{"formula": "the gas-phase dissociative ionization e⁻ + SiCpF3 → SiCpF2 + F⁺ + 2 e⁻", "xc": "B2GP-PLYP-D3(BJ)//ωB97X-D3(BJ)", "remark": "not checked against measurements", "thermochemical threshold energy at 0 K [eV]": 24.27}
{"formula": "amorphous Si2N2O with 1.7 NH2, 3.4 OH and 3.4 NH per nm²", "case": "reaction NH2* + aniline → NHPh* + NH3, 1.18 nm² cell", "xc": "r2SCAN+rVV10", "remark": "this method missed its lab check on barriers; a lower path may exist; its edge-sharing tetrahedra may be unusually reactive; one patch of a glass that a learned potential made; the slab has a lower form", "activation barrier (from the adsorbed state) [eV]": 1.60, "transition-state energy (relative to the separated reactants) [eV]": 0.76}
{"formula": "formation of the PO2⁺/Br⁻ ion pair in electron collisions with free PO2Br molecules", "xc": "r2SCAN-D4//ωB97X-D3(BJ)", "remark": "not checked against measurements", "thermochemical threshold energy at 0 K [eV]": 10.39}
{"formula": "(2×1)-reconstructed Si0.5Ge0.5(100) with each dimer atom capped by one Cl", "case": "reaction PCl3 → PCl2* + Cl* (opening one of the surface's Si-Ge bonds), 1.22 nm² supercell", "xc": "r2SCAN+rVV10", "remark": "not checked against measurements; one random arrangement of the alloy", "reaction energy (from the separated reactants to the adsorbed products) [eV]": 0.69}
{"formula": "Ru(0001) surface carrying 5.3 adsorbed sulfur atoms per nm², with no termination before adsorption", "case": "reaction H2S(g) → S(surface) + H2(g), 0.76 nm² surface cell", "xc": "RPBE//r2SCAN+rVV10", "remark": "r2SCAN+rVV10 missed its lab check", "mean reaction energy (from zero up to this coverage) [eV]": -1.99}
{"formula": "NH2⁻ formation via the gas-phase ion-pair process Ir(NH2) + e → NH2⁻ + Ir⁺ + e", "xc": "PBE0-D3(BJ)//ωB97X-D3(BJ)", "remark": "not checked against measurements; a ground state's spin is unsure", "thermochemical threshold energy at 0 K [eV]": 11.35}
{"formula": "adsorbate-free MgO(100)", "case": "etch step Cl2(g) → Cl (on 1 Mg) + Cl (on 1 O) (Cl2 breaking its Cl-Cl bond), 1.41 nm² surface cell", "xc": "RPBE//r2SCAN+rVV10", "remark": "not checked against measurements; a lower path may exist", "activation barrier (from the adsorbed state) [eV]": 1.09, "transition-state energy (relative to the separated reactants) [eV]": 0.80, "reverse barrier [eV]": 0.23}
{"formula": "polar orthorhombic (Pca21) HfO2", "case": "(011) film at +3% biaxial strain, lowest unconstrained path found for polarization reversal in 32 formula units", "xc": "DFT-LDA", "remark": "not checked against measurements", "switching barrier [meV per formula unit]": 20.4}
{"formula": "NbN", "sg": "P-6m2", "case": "vacancy-mediated migration of Ru, replacing nitrogen, with a nitrogen-site vacancy as its partner", "xc": "RPBE on r2SCAN geometries", "remark": "not checked against measurements; may not be converged with the cell's size", "solute-vacancy binding energy (positive if they attract) [eV]": 1.77}
{"formula": "amorphous In2O3 (a-In2O3)", "case": "O atom (bonded to 4 In; 3.25 Å from the defect) at an O vacancy (charge +2; the missing O was bonded to 3 In; nearest metals In at 2.5 Å, In at 2.7 Å, In at 2.8 Å, In at 2.9 Å and In at 3.6 Å)", "xc": "HSE06 on r2SCAN geometries", "remark": "such values missed their lab check; a learned potential made the glass", "quadrupole coupling C_Q of ¹⁷O [MHz]": 4.59}
{"formula": "surface reaction CoCl(ads) → Co(ads) + Cl(ads) on Co/Si-terminated CoSi(100)", "xc": "harmonic transition-state theory on rev-vdW-DF2", "remark": "this method missed its lab check on barriers", "log10 of the forward rate constant in s⁻¹ (200 °C)": 4.3, "log10 of the forward rate constant in s⁻¹ (300 °C)": 5.8, "log10 of the forward rate constant in s⁻¹ (400 °C)": 6.8, "log10 of the backward rate constant in s⁻¹ (300 °C, per site at unit coverages)": 12.4}
{"formula": "Al2O3", "case": "recoil event initiated on the oxygen sublattice, corundum-type, 4-fold Al coordination, 190-atom cell, T = 0 K, launched along [-0.2 -0.8 1 -0.17] at 61° to the vector to a bonded neighbor, aimed to pass 0.9 Å from the Al atom 3.1 Å ahead", "xc": "r2SCAN molecular dynamics", "remark": "this method missed its lab check in oxides; from the kinematics of one head-on collision with a free atom", "minimum Xe ion energy to give the threshold recoil (for any lasting damage) [eV]": 61.2, "minimum electron energy to give the threshold recoil (for any lasting damage) [keV]": 151}
{"formula": "the first intermediate in the aqueous cleavage of the Si-O bond of SiF-O at a corner of the cage Si4O6, whose other corners bear H (a cluster model of SiO2) by HF2⁻", "case": "3 further explicit waters, etchant at 1 mol/L, associative path; at this point: adduct", "xc": "B3LYP-D4/C-PCM", "Si-O distance (bond to the leaving group) [Å]": 1.810}
{"formula": "LiPdAl2", "sg": "Fm-3m", "xc": "RPBE", "lattice constant a [Å]": 6.154, "experiment": "a = 6.046 Å (diffraction)"}
{"formula": "4H-SiC", "case": "O replacing C, 4H structure, h site of the C sublattice, defect charge +1, 1 unpaired e⁻, 1 × 10^20 defects per cm³, scattering by free carriers omitted, mean over directions", "xc": "r2SCAN + T-matrix and Boltzmann transport", "remark": "this method missed its lab check on dopants that give free carriers; leaves out scattering by the defect's spin or reorientation", "lattice thermal conductivity at 300 K (with only the defect's mass change) [W/(m K)]": 425}
{"formula": "O in place of one Al atom 5.3 Å below the Al-terminated Al3Ta(110) surface", "case": "O relaxes off the site", "xc": "rev-vdW-DF2", "remark": "this method missed its lab check on pure metals", "substitution energy (O taken from gaseous H2O minus H2, Al returned to solid Al) [eV]": 2.15}
{"formula": "gas-phase reaction ZrF4(NH3) → ZrF4 + NH3", "xc": "ωB97M(2)//PBE0-D3(BJ)", "remark": "not checked against measurements", "bond dissociation enthalpy at 298 K [kJ/mol]": 93.8}
{"formula": "WN", "sg": "Pm-3m", "case": "Au at an interstitial site", "xc": "r2SCAN meta-GGA", "Bader charge of Au [e]": -0.29, "magnetic moment of Au [μB]": 0.0, "relaxation volume [Å³]": 15.1, "shortest Au-N distance [Å]": 2.05, "shortest Au-W distance [Å]": 2.53}
{"formula": "decomposition of adsorbed cyclo[CH(SiCl2)CHCHCHCH] to adsorbed cyclo[CH(SiCl)CHCHCHCH] and adsorbed Cl on Si-terminated tetragonal MoSi2(112)", "xc": "rev-vdW-DF2", "remark": "not checked against measurements; the surface itself rearranges", "reaction energy (each species adsorbed separately) [eV]": -0.06}
{"formula": "silyl-transfer reaction SnCl4 + Si2H6 → Sn(SiH3)Cl3 + SiH3Cl in the gas phase", "xc": "ωB97X-D3(BJ)", "reaction entropy at 298 K and 1 bar [J/(mol K)]": 16.3, "zero-point contribution to the reaction enthalpy [kJ/mol]": 2.4}
{"formula": "V2N", "sg": "P-31m", "case": "W replacing vanadium", "xc": "r2SCAN meta-GGA", "Bader charge of W [e]": 0.34, "magnetic moment of W [μB]": 0.0, "relaxation volume [Å³]": 3.2, "shortest W-N distance [Å]": 2.02}
{"formula": "hydroxylated m-ZrO2(-111) surface (4.5 bridging OH/nm²)", "case": "tetrakis(dimethylamido)hafnium adsorbed on a full inhibitor layer of (dimethylamino)trimethylsilane (bound by SiMe3(NMe2) + H* → SiC3H9* + C2H7N; 3.0 per nm²), 1.33 nm² supercell", "xc": "optB88-vdW//r2SCAN+rVV10", "remark": "not checked against measurements", "molecular adsorption energy (negative if bound) [eV]": -0.92}
{"formula": "amorphous In-Ga-Zn-O (In:Ga:Zn = 5:1:3)", "case": "O atom (bonded to 2 In and 2 Zn; 3.32 Å from the defect) at an O vacancy (charge +2; the missing O was bonded to 1 Ga and 2 Zn; nearest metals Zn at 2.4 Å, Ga at 2.5 Å, Zn at 2.7 Å, Zn at 3.0 Å and Zn at 3.4 Å)", "xc": "LAK on r2SCAN geometries", "remark": "such values missed their lab check; a learned potential made the glass; includes a lasting rearrangement of the glass", "quadrupole coupling C_Q of ¹⁷O [MHz]": -2.27}
{"formula": "TiSi2", "sg": "Fddd", "case": "B at a vacancy trap on the Si sublattice, B coordinated by 3 Si and 3 Ti", "xc": "PBEsol on rescaled r2SCAN geometries", "remark": "not checked against measurements", "binding energy of interstitial B to the vacancy (positive if they attract, without zero-point energy) [eV]": 1.35, "binding energy of interstitial B to the vacancy (positive if they attract, with zero-point energy from r2SCAN) [eV]": 1.37}